Calculated properties

SevenNet-l3i5 (machine-learned potential) run on CsB3C5 (space group Amm2) finished: average volume per atom = 16 Å³/atom
DFT (PBEsol) run on ε-Fe3N, biaxially strained by -2% in the (11-20) plane finished: average volume per atom = 9 Å³/atom [lab value: unstrained Fe3N (P6322): volume = 10.58 Å³/atom (diffraction)]